DFT results

Formula  Space group  Theory  Result  experiment
2H-LiNbSe2  P63/mmc, No. 194  strained cells' levels (r2SCAN, without spin-orbit coupling)  hole deformation potential 2.5 eV  -
2H-SnS2  P-3m1  HSE06+D3  static dielectric constant 13.4  static permittivity 17.8 (in the basal plane)